Ge1 O8 Si2 Sn1 in Immm / rSCAN / cell volume per atom: 9.2 Å³/atom
zinc-blende ZnS in F-43m, -2% uniaxial strain along [111] / DFT-PBEsol / cell volume per atom: 19.0 Å³/atom; vs measured: unstrained ZnS (F-43m): volume = 19.84 Å³/atom (diffraction)
VTi3Si2Ge2 in Pm, +1.2% biaxial strain in the (010) plane / DFT (r2SCAN) / cell volume per atom: 15.1 Å³/atom
C1 N4 Ti3 V2 in R-3m, uniaxially strained by +2.4% along [11-20] / MACE-MPA-0 (machine-learned potential) / cell volume per atom: 9.5 Å³/atom
CsK in Pm-3m, -2% biaxial strain in the (001) plane / DFT (r2SCAN) / cell volume per atom: 98.1 Å³/atom
Al3 Cu1 in P-3m1 / PBE+D3(BJ) / cell volume per atom: 14.5 Å³/atom
AgCuPdSn in F-43m / PET-OMat-S (machine-learned potential) / cell volume per atom: 16.7 Å³/atom
α-elemental iron, (001) in-plane biaxial strain of +2% / DFT (LDA) / cell volume per atom: 10.6 Å³/atom; vs measured: unstrained Fe (Im-3m): volume = 11.64 Å³/atom (10 K, diffraction)
Ce1 La1 Ru4 in F-43m, at 4 GPa / DFT-PBEsol / cell volume per atom: 17.4 Å³/atom
W2MoSi6 in C222 / DFT (r2SCAN) / cell volume per atom: 13.4 Å³/atom
Ge3 N8 Si3 in Pm, (001) in-plane biaxial strain of +1.5% / DFT-PBEsol / cell volume per atom: 11.6 Å³/atom
Pt1 Re2 Ru1 Si2 in Pmn21 / MACE-MPA-0 (machine-learned potential) / cell volume per atom: 13.8 Å³/atom